Computed values

| crystal | symmetry | case | method | volume [Å³/atom] | measured |
|---|---|---|---|---|---|
| tetragonal cesium superoxide | - | biaxial ε∥ = -2%, (001) plane | PBEsol | 21.4 | unstrained CsO2 (I4/mmm): volume = 24.55 Å³/atom (diffraction) |
| Ga2Al2Sb3As | Amm2 | - | PBE | 28.4 | - |
| Ge2SiN4 | Imma | Imma starting geometry no. 1 | MACE-MPA-0 (machine-learned potential) | 9.5 | - |
| Pb5S3Te2 | R-3m | - | PBEsol | 28.5 | - |
| Eu3Ir4Sn4 | I-43m | - | PBE+U | 24.6 | - |
| NiCu3 | Cmmm | at 6 gigapascals | PBEsol | 10.8 | - |
| Ba2HfZrO6 | Fm-3m | +0.5% biaxial strain in the (001) plane | PET-OMat-S (machine-learned potential) | 15.1 | - |
| AgTl2CrF6 | Fm-3m | - | PBE+U | 17.0 | - |
| MgPb2S2Se | Imm2 | biaxial ε∥ = -1.5%, (001) plane | PET-OMat-S (machine-learned potential) | 24.7 | - |
| WMoS4 | P-6m2 | - | LDA | 17.1 | - |
| Cu2CdSnO4 | C2/m | biaxial ε∥ = +1.5%, (001) plane | MACE-MPA-0 (machine-learned potential) | 15.0 | - |
| Y2NiMnO6 | P-6m2 | - | PBE | 12.5 | - |
| GaAl3AsSb3 | Cm | biaxial ε∥ = +1%, (100) plane | PET-OMAD-S (machine-learned potential) | 27.8 | - |
| NbGe2Sb | P3m1 | - | r2SCAN+D3(BJ) | 24.3 | - |
| W4Se5Te3 | Cm | biaxial ε∥ = +0.8%, (100) plane | PBE+D3(BJ) | 21.8 | - |
| GaInB2N4 | P4/mmm | - | PBEsol | 9.0 | - |
| Li6CuCl8 | Fm-3m | - | PBE | 18.1 | - |
| AgCuO | Cmme | -1% uniaxial deformation along [001] | PBEsol | 14.6 | - |
| PbSi2Ge3 | C222 | biaxial ε∥ = +3%, (010) plane | PBE | 26.0 | - |
| In4NPAs2 | Pm | ordered Pm structure with 46% unlike-atom pairs | PBE | 25.0 | - |
| NiCu2 | Immm | - | LDA | 10.6 | - |
| CaF2 | Fm-3m | - | PET-OMat-S+D3(BJ) (machine-learned potential) | 13.7 | volume = 13.58 Å³/atom (diffraction) |
| TiVP2 | Imm2 | +0.8% biaxial strain in the (010) plane | r2SCAN | 14.5 | - |
| GeSi2 | I-4m2 | biaxial ε∥ = -0.5%, (001) plane | MACE-MPA-0 (machine-learned potential) | 21.2 | - |